Simulation summary

| formula | space group | experimental value | functional | remark | volume [Å³/atom] |
|---|---|---|---|---|---|
| β-Ta2N | - | - | PET-MAD-S 1.6 (machine-learned potential) | - | 13.3 |
| PdPtNi3GeSi3 | Pm | - | WC | - | 13.0 |
| TiVS2 | P-31m | - | vdW-DF2 | - | 15.5 |
| Cu2InS3 | Cm | - | HSE06 | - | 20.1 |
| Y3Cu2Ag | P4/mmm | - | PET-MAD-S 1.6 (machine-learned potential) | - | 21.8 |
| Ga6P2As3Sb | Cm | - | PBEsol | - | 22.6 |
| BaO3 | Aea2 | - | HSE06 | - | 17.0 |
| Nb2O3 | R-3 | - | SevenNet-l3i5+D3(BJ) (machine-learned potential) | - | 13.9 |
| Sc2RuZn2 | I4/mmm | - | r2SCAN | - | 16.9 |
| Ta5TiFe2 | P-4m2 | - | PBEsol | - | 15.6 |
| Sn2SiGe2 | C2/m | - | PBEsol | - | 21.7 |
| CaY2O2 | I4/mmm | - | MACE-MPA-0 (machine-learned potential) | doubtful: it relaxed to a cell whose proportions differ from the given one's by over 8% | 24.8 |
| YCu3P2 | P-3m1 | - | r2SCAN | - | 14.9 |
| La4Sn3PbO4 | I4mm | - | HISS | - | 23.5 |
| Cu2ZnSiS3Te | Cm | - | HSE06 | - | 20.0 |
| Ge3SeTe2 | P3m1 | - | r2SCAN | - | 26.4 |
| La3Rh2In3 | P-62m | - | vdW-DF3-opt1 | - | 25.0 |
| ZnAlGaSeTe3 | P1 | - | r2SCAN | - | 29.1 |
| BaSr3Sb2O | I4mm | - | r2SCAN | - | 32.1 |
| Sc3Se2S2 | C2/m | - | PBEsol | - | 20.4 |
| Ga2Al3SbP4 | Cm | - | HSE06 | - | 21.9 |
| Zn3HgS3Se | Amm2 | - | PET-OMAD-S (machine-learned potential) | - | 21.4 |
| Ta8NiPt3 | P422 | - | PET-OMat-S (machine-learned potential) | - | 17.2 |
| CoPtAl2 | P2_1 | - | r²SCAN+rVV10 | - | 13.4 |
| K2PbSn2Se4 | C2/m | - | r2SCAN | - | 31.2 |
| Ca2Pd2Bi | P4/mbm | - | r²SCAN+rVV10+SOC | - | 22.7 |
| CuBiS2 | Fdd2 | CuBiS2 (Pnma): volume 21.81 Å³/atom (diffraction) | MACE-MPA-0 (machine-learned potential) | - | 22.1 |
| Na4SnSe4 | P-42_1c | - | r2SCAN | - | 26.9 |
| montroydite (HgO) | - | volume 16.07 Å³/atom (diffraction) | SevenNet-l3i5+D3(BJ) (machine-learned potential) | - | 16.8 |
| Ir2CoPtGe4Si4 | P2/m | - | PET-OMat-S (machine-learned potential) | - | 16.3 |
| Ba3Ag3Al2CdGe6 | F222 | - | PET-OMAD-S (machine-learned potential) | - | 22.3 |
| AgInTe2 | Pna21 | AgInTe2 (I-42d): volume 33.02 Å³/atom (diffraction) | PET-OMat-S (machine-learned potential) | - | 35.1 |